Within PET-OMAD-S (machine-learned potential), orthorhombic ordered Hf1.5Ti1.5In in C222 is found to have an E_form of -0.15 eV per atom. Within DFT (PBEsol), tetragonal ordered Rb0.5Na0.5InSi in P4mm is found to have a density of states within about 0.2 eV of the Fermi energy of 0.171 states/eV per atom. Within r2SCAN+SOC, WMoTiC3 in P-6 is found to have a density of states within about 0.2 eV of the Fermi energy of 0.681 states/eV per atom. hexagonal GaZnCo6Ge4 in P6/mmm was studied in DFT (PBEsol), where its volume per atom equals 13.4 Å3/atom. triclinic AuPdPt2Sr8 in P-1 was studied in r2SCAN meta-GGA, where its density of states within about 0.4 eV of the Fermi energy equals 0.574 states/eV per atom, its shear modulus (VRH average) equals 7.52 GPa, its VRH-averaged elastic modulus E equals 19.84 GPa, its max. Γ phonon freq. (computed cell) equals 127.0 cm⁻¹, its excess enthalpy over a mechanical mixture of C2/m Sr4PtPd and C2/m Sr4PtAu equals -0.258 meV/atom and its Poisson's ratio (Voigt–Reuss–Hill average) equals 0.319. orthorhombic PtTe5 in Cmmm (P = 3 GPa) was studied in rVV10 (remark: without LO-TO splitting), where its highest optical phonon frequency at Γ equals 151 cm⁻¹. Within r2SCAN meta-GGA, tetragonal HgAg2GeS4 in I-42m ((001)-plane biaxial strain: -1%) is found to have a volume per atom of 23.0 Å3/atom. Within MACE-MPA-0 (machine-learned potential), cubic TiNa2TeO6 in Fm-3m (remark: without LO-TO splitting) is found to have a highest optical phonon frequency at Γ of 812 cm⁻¹. hexagonal ordered LaZn1.5Cd0.5 in P-6m2 was studied in LDA+SOC (remark: doubtful: it includes the strain energy of another functional's geometry), where its E_form equals -0.28 eV per atom. hexagonal SnHgSr in P63mc was studied in r2SCAN meta-GGA (remark: without LO-TO splitting), where its highest optical phonon frequency at Γ equals 137 cm⁻¹. Within DFT (PBEsol), orthorhombic ordered In0.75Al0.25P0.75As0.25 in Amm2 ((010)-plane biaxial strain: -2.4%) (remark: doubtful) is found to have a mean high-frequency relative permittivity of 10.70 and a n_avg (long-wavelength limit, mean over directions) of 3.270. Within SCAN+rVV10, tetragonal AlRhPdTa in I4/mmm is found to have a volume per atom of 14.3 Å3/atom. rhombohedral Mo2Ta5 in R-3m was studied in GAM, where its volume per atom equals 17.5 Å3/atom. Within WC, tetragonal ordered Cs3Au2Br0.5Cl0.5 in I4/mmm is found to have a hole eff. mass (directional harmonic avg.) of 0.387 m0. tetragonal BiSc4Sb3Se4 in I4mm was studied in HSE06 hybrid DFT, where its E_form equals -1.19 eV per atom. Within PET-OMat-S (machine-learned potential), hexagonal NiYSb in P63/mmc is found to have a volume per atom of 21.1 Å3/atom. As measured, NiYSb (F-43m) has a volume of 20.96 Å³/atom (diffraction). Within DFT (PBEsol), monoclinic Al2W3Si4 in C2 is found to have a computed energy band gap of 0.00 eV. Within LDA (VWN), tetragonal Zr2N in P42/mnm is found to have a computed energy band gap of 0.00 eV. Within r2SCAN meta-GGA, trigonal RbCsTeF6 in P3 ((0001)-plane biaxial strain: +0.5%) is found to have an εs of 8.2. Within DSH, spinel cadmium aluminum oxide is found to have a computed energy band gap of 5.99 eV. Within PET-OMAD-S (machine-learned potential), orthorhombic ordered InAs0.8Sb0.2 in Imm2 is found to have a shear modulus (VRH average) of 23.34 GPa, a VRH-averaged elastic modulus E of 60.55 GPa, a Poisson's ratio (Voigt–Reuss–Hill average) of 0.297, a Vickers hardness (empirical model) of 3.524 GPa, a polycrystalline longitudinal elastic wave velocity vl of 3.796 km/s and a S-wave velocity of the polycrystalline material of 2.038 km/s. Within DFT (PBEsol), tetragonal Zn4FeMn in P4/mmm (+1.6% uniaxial deformation along [100], cell otherwise fixed) is found to have a lowest optical-branch frequency at the BZ center (negative for an imaginary mode) of 71.19 cm⁻¹. Within B1WC, cubic ZrNH in F-43m is found to have a computed Eg (direct) of 2.871 eV. Within r2SCAN meta-GGA, tetragonal InFe2Y3 in P4/mmm (remark: doubtful: it relaxed to a cell whose proportions differ from the given one's by over 8%) is found to have a density of states within about 0.2 eV of the Fermi energy of 0.646 states/eV per atom, a spin polarisation in the vicinity of the Fermi level of -18.50 % and a maximum local spin moment of 2.822 Bohr magnetons. Within DFT (PBEsol), orthorhombic Co5Cr in Cmmm (remark: doubtful) is found to have a density of states within about 0.2 eV of the Fermi energy of 1.334 states/eV per atom, a spin polarisation in the vicinity of the Fermi level of -35.19 %, a shear modulus (VRH average) of 134.6 GPa, a VRH-averaged elastic modulus E of 334.8 GPa, a maximum local spin moment of 1.451 Bohr magnetons and a Poisson's ratio (Voigt–Reuss–Hill average) of 0.244. monoclinic SnPdTe4 in C2/m was studied in HSE06+D3(BJ), where its E_form equals -0.28 eV per atom. CoIr3Sb4Te4 in R3 was studied in r2SCAN meta-GGA, where its volume per atom equals 21.9 Å3/atom. orthorhombic Sb2GeO5 in Cmc21 was studied in SG4, where its computed Eg (direct) equals 2.496 eV. Within vdW-DF3-opt1, monoclinic ordered ZnS0.5Se0.25Te0.25 in Pm is found to have an E_form of -0.67 eV per atom. Within r2SCAN+D3(BJ), Ca2P2O7 in C2/m is found to have an εs of 7.2. Experiment gives Ca2P2O7 (α, P21/c) a static permittivity of 7.8 (ceramic, microwave frequency). cubic ordered MgZn0.25Cd0.75In in P-43m was studied in optB88-vdW, where its density of states within about 0.4 eV of the Fermi energy equals 0.369 states/eV per atom. Within OFR2, TiTa2V3N6 in P3m1 is found to have an E_form of -1.41 eV per atom.